We ran DFT (LDA) on orthorhombic MnFe2PtNi8 (space group Pmm2, No. 25) (remark: doubtful: it includes the strain energy of another functional's geometry) and found that its formation energy is -0.06 eV per atom.
When tetragonal PbSnSeTe (space group P4/mmm, No. 123) is calculated with DFT (PBEsol) (remark: doubtful: it includes the strain energy of another functional's geometry), the formation energy is -0.35 eV per atom.
Experiment gives HfTiO4 (orthorhombic alpha-PbO2 type, disordered, Pbcn) a formation enthalpy of -2034 kJ/mol (powder, 298 K, oxide-melt solution calorimetry with tabulated oxide enthalpies). When tetragonal ordered Hf0.5Ti0.5O2 (space group I-4m2, No. 119) is calculated with DFT (PBE), the formation energy is -3.24 eV per atom.
When hexagonal La4TiCAs4 (space group P-6m2, No. 187) is calculated with PET-OMat-S (machine-learned potential), the formation energy is -0.72 eV per atom.
When orthorhombic Ti3WAl8 (space group Amm2, No. 38) is calculated with SevenNet-0 (machine-learned potential), the formation energy is -0.41 eV per atom.
We ran DFT (LDA) on Ba4GeBr4 (space group P-43m) and found that its formation energy is -1.66 eV per atom.
When In2GaP2Sb (space group P3m1) is calculated with RPBE (remark: doubtful: it includes the strain energy of another functional's geometry), the formation energy is -0.14 eV per atom.
When 2H-Si0.5Ge0.5 is calculated with DFT (PBE), the formation energy is 0.05 eV per atom.
When hexagonal Hf6AlSiC4 (space group P-6m2, No. 187) is calculated with PET-MAD-S 1.6 (machine-learned potential), the formation energy is -0.95 eV per atom.
We ran PET-OMat-S+D3(BJ) (machine-learned potential) on BeHgZn2Te4 (space group C2) and found that its formation energy is -0.26 eV per atom.
When rhombohedral InGaO3 (space group R32, No. 155) is calculated with DFT (r2SCAN), the formation energy is -1.90 eV per atom.
We ran DFT (PBEsol) on rhombohedral Al2B3N5 (space group R3m, No. 160) and found that its formation energy is -1.09 eV per atom.
We ran DFT (PBE) on orthorhombic Hf2SnSiO8 (space group Immm, No. 71) and found that its formation energy is -2.74 eV per atom.
When tetragonal Pb2HfTiO6 (space group P4mm, No. 99) is calculated with DFT (PBEsol), the formation energy is -2.54 eV per atom.
We ran LAK on CsLaTi2Se6 (space group P-6m2) (remark: doubtful: it includes the strain energy of another functional's geometry) and found that its formation energy is -1.31 eV per atom.
When monoclinic InAl5P6 (space group Cm, No. 8) is calculated with DFT (PBEsol) (remark: doubtful: it includes the strain energy of another functional's geometry), the formation energy is -0.50 eV per atom.
We ran MACE-MPA-0+D3(BJ) (machine-learned potential) on monoclinic Mg3CdZn4O8 (space group Pm, No. 6) and found that its formation energy is -1.99 eV per atom.
We ran DFT (PBEsol) on monoclinic TaWMoP3 (space group Cm, No. 8) and found that its formation energy is -0.74 eV per atom.
We ran DFT (r2SCAN) on Pt4GeSi3 (space group R3m) and found that its formation energy is -0.48 eV per atom.
When tetragonal Gd2MnCoPb2 (space group P-4m2, No. 115) is calculated with MACE-MPA-0 (machine-learned potential), the formation energy is -0.18 eV per atom.
We ran PET-MAD-S 1.6 (machine-learned potential) on Pb3Si5 (space group P3m1) and found that its formation energy is 0.32 eV per atom.
We ran PET-OMat-S (machine-learned potential) on rhombohedral Hf3TaC4 (space group R-3m, No. 166) and found that its formation energy is -0.95 eV per atom.
We ran SCAN on orthorhombic TiNiIn (space group Amm2, No. 38) (remark: doubtful: it includes the strain energy of another functional's geometry) and found that its formation energy is -0.20 eV per atom.
We ran r2SCAN+rVV10 on MgBi2SnO6 (space group Cm) (remark: doubtful: it includes the strain energy of another functional's geometry) and found that its formation energy is -1.80 eV per atom.
When monoclinic ZrTiGe2Si2 (space group C2, No. 5) is calculated with DFT (PBE), the formation energy is -0.48 eV per atom.
When rhombohedral Hf2Ti2CN3 (space group R3m, No. 160) is calculated with DFT (r2SCAN), the formation energy is -1.77 eV per atom.
When monoclinic CoCu (space group C2/m, No. 12) (C2/m order) is calculated with DFT (r2SCAN) (remark: doubtful: it includes the strain energy of another functional's geometry), the formation energy is 0.13 eV per atom.
In the lab, Ta2O5 (phase not stated) shows a formation enthalpy of -2091.6 kJ/mol (298 K). We ran MACE-MPA-0 (machine-learned potential) on orthorhombic Ta2O5 (space group Cmmm, No. 65) and found that its formation energy is -3.04 eV per atom.
We ran PET-OMat-S+D3(BJ) (machine-learned potential) on orthorhombic ordered In0.5Ga0.5Sb (space group Pmc21, No. 26) and found that its formation energy is -0.05 eV per atom.
When NaTl3 (space group Pm-3m) is calculated with DFT (PBEsol), the formation energy is -0.08 eV per atom.
We ran DFT (r2SCAN) on tetragonal GaBP2 (space group P-4m2, No. 115) and found that its formation energy is -0.25 eV per atom.
When tetragonal LaAuAl3 (space group I4mm, No. 107) is calculated with PET-OMat-S (machine-learned potential), the formation energy is -0.67 eV per atom.